DFT results

hexagonal molybdenum monophosphide (MoP) (P63/mmc, hexagonal) by DFT (PBE) -> lattice parameter a 3.230 Å, lattice parameter c 6.440 Å, calculated density 7.244 g/cm^3, avg. NN distance rNN 2.464 Å, minimum interatomic distance 2.464 Å [experiment: MoP (P-6m2): density = 7.271 g/cm³ (X-ray)]
trigonal S3 Se1 Sn2 (P3m1, trigonal), substitutional Br impurity at the S site (Br_S) (site 2 of 3), 16.7% Br doping, -1% biaxial strain in the (0001) plane by PBE+D3(BJ) -> lattice parameter a 3.669 Å, lattice parameter c 12.11 Å, mean dopant–neighbour distance over the 3 closest atoms 2.929 Å, ΔV/V (per-atom volumes) 2.763 %
triclinic Al3 Ga1 Mg2 O8 (P1, triclinic), substitutional Sn impurity at the Al site (Sn_Al) (site 3 of 3), 1 of 6 replaced by r2SCAN meta-GGA -> lattice parameter a 3.171 Å, unit-cell edge length b 5.566 Å, lattice parameter c 8.559 Å, mean dopant–neighbour distance over the 6 closest atoms 2.254 Å, ΔV/V (per-atom volumes) 5.236 %
orthorhombic titanium monosilicide (TiSi) (Cmmm, orthorhombic) by r2SCAN meta-GGA -> lattice parameter a 3.651 Å, unit-cell edge length b 4.144 Å, lattice parameter c 3.808 Å, calculated density 4.378 g/cm^3, avg. NN distance rNN 2.638 Å, minimum interatomic distance 2.638 Å [experiment: TiSi (orthorhombic, Pnma): density = 4.32 g/cm³ (theoretical density)]
matlockite-type BaFCl (P4/nmm), O substituting for F, 12.5% O by r2SCAN meta-GGA -> lattice parameter a 4.429 Å, lattice parameter c 7.177 Å, mean dopant–neighbour distance over the 4 closest atoms 2.675 Å, ΔV/V (per-atom volumes) 0.568 %
CsCNS (Pnma) by DFT (PBEsol) -> lattice parameter a 7.943 Å, unit-cell edge length b 6.243 Å, lattice parameter c 8.262 Å, calculated density 3.096 g/cm^3, avg. NN distance rNN 1.785 Å, minimum interatomic distance 1.192 Å [experiment: a = 7.978, b = 6.332, c = 8.332 Å (diffraction, on the paper's own axes), density = 2.98 g/cm³ (orthorhombic)]
PdZn3 (P-6m2) by r2SCAN meta-GGA -> lattice parameter a 2.814 Å, lattice parameter c 8.400 Å
ZrSnSe4 (Imma) by DFT (PBE) -> lattice parameter a 7.613 Å, unit-cell edge length b 7.799 Å, lattice parameter c 11.21 Å, calculated density 5.246 g/cm^3, avg. NN distance rNN 2.720 Å, minimum interatomic distance 2.701 Å
tetragonal Co1 Hf1 Ni1 Si2 (I-4m2, tetragonal), substitutional Au impurity at the Co site (Au_Co), Au doping level: 11.1% by DFT (PBEsol) -> lattice parameter a 3.708 Å, lattice parameter c 9.678 Å, mean dopant–neighbour distance over the 4 closest atoms 2.395 Å, ΔV/V (per-atom volumes) 1.586 %
rhombohedral C1 Hf1 N1 Ti1 (R3m, rhombohedral), substitutional O impurity at the N site (O_N), O doping level: 14.3% by r2SCAN meta-GGA -> lattice parameter a 3.146 Å, lattice parameter c 15.38 Å, mean dopant–neighbour distance over the 6 closest atoms 2.294 Å, ΔV/V (per-atom volumes) 0.229 %
D03 triiron silicide by DFT (PBEsol) -> lattice parameter a 5.531 Å [experiment: a = 5.65 Å (cubic AlFe3-type, powder, 300 K, X-ray diffraction)]
L10 NiFe (P4/mmm, tetragonal), substitutional Pt impurity at the Ni site (Pt_Ni), 6.25% Pt doping, +0.75% biaxial strain in the (001) plane by DFT (PBEsol) -> lattice parameter a 2.502 Å, lattice parameter c 3.522 Å, mean dopant–neighbour distance over the 12 closest atoms 2.546 Å, ΔV/V (per-atom volumes) 1.114 %
trigonal C1 Ge2 Si1 (P3m1, trigonal) by DFT (PBE) -> lattice parameter a 3.592 Å, lattice parameter c 6.088 Å, calculated density 4.524 g/cm^3, avg. NN distance rNN 2.133 Å, minimum interatomic distance 2.030 Å
hexagonal tantalum(IV) selenide (TaSe2) (P63/mmc, hexagonal) by PBE+D3(BJ) -> lattice parameter a 3.422 Å, lattice parameter c 12.66 Å [experiment: a = 3.43, c = 12.71 Å (2H)]
tetragonal Al2 As1 P1 (P-4m2, tetragonal) by DFT (PBE) -> lattice parameter a 3.971 Å, lattice parameter c 5.619 Å
Zn2HfSnO6 (P21/c) by DFT (PBEsol) -> lattice parameter a 5.306 Å, unit-cell edge length b 5.353 Å, lattice parameter c 9.433 Å, calculated density 7.834 g/cm^3, avg. NN distance rNN 2.020 Å, β (conventional cell) 124.0 deg
HfTiSi4 (Amm2), Al substituting for Si (site 3 of 4), 12.5% Al by DFT (PBE) -> lattice parameter a 3.640 Å, unit-cell edge length b 3.651 Å, lattice parameter c 14.03 Å, mean dopant–neighbour distance over the 8 closest atoms 2.690 Å, ΔV/V (per-atom volumes) 1.006 %
WMoTe4 (Pmn21) by r²SCAN+D3(BJ) -> lattice parameter a 3.495 Å, unit-cell edge length b 6.293 Å, lattice parameter c 14.16 Å, calculated density 8.427 g/cm^3, avg. NN distance rNN 2.738 Å, average spacing between adjacent layers 7.079 Å
orthorhombic Ge1 Ni1 Ti1 (Pnma, orthorhombic) by DFT (PBEsol) -> lattice parameter a 6.177 Å, unit-cell edge length b 3.709 Å, lattice parameter c 7.074 Å [experiment: a = 6.244, b = 3.747, c = 7.147 Å (powder, experimental cell quoted from ICSD 53862, on the paper's own axes)]
S5 Se1 Sn3, 2D sheet by DFT (PBE) -> lattice parameter a 6.454 Å, thickness between the outermost atoms 3.108 Å
molybdomenite (lead(II) selenite) by DFT (PBE) -> lattice parameter a 4.600 Å, unit-cell edge length b 5.673 Å, lattice parameter c 6.794 Å, calculated density 6.567 g/cm^3, avg. NN distance rNN 1.880 Å, β (conventional cell) 107.6 deg [experiment: a = 4.544, b = 5.514, c = 6.634 Å (single crystal, single-crystal X-ray diffraction, on the paper's own axes), density = 7 g/cm³ (monoclinic, 298 K)]
trigonal Al1 As2 Ga1 (P3m1, trigonal), +2.4% biaxial strain in the (0001) plane by DFT (PBE) -> lattice parameter a 4.146 Å, lattice parameter c 13.23 Å
Cd4ZnTe5 (Cm), As substituting for Te (site 5 of 5), 1 in 15 by DFT (PBEsol) -> lattice parameter a 7.808 Å, unit-cell edge length b 4.511 Å, lattice parameter c 18.60 Å, mean dopant–neighbour distance over the 4 closest atoms 2.530 Å, ΔV/V (per-atom volumes) -1.619 %
monoclinic Ge5 N8 Si1 (Pm, monoclinic), substitutional Ga impurity at the Ge site (Ga_Ge) (site 5 of 5), 1 of 10 replaced by DFT (PBEsol) -> lattice parameter a 7.993 Å, unit-cell edge length b 3.054 Å, lattice parameter c 8.025 Å, mean dopant–neighbour distance over the 4 closest atoms 1.893 Å, ΔV/V (per-atom volumes) 0.853 %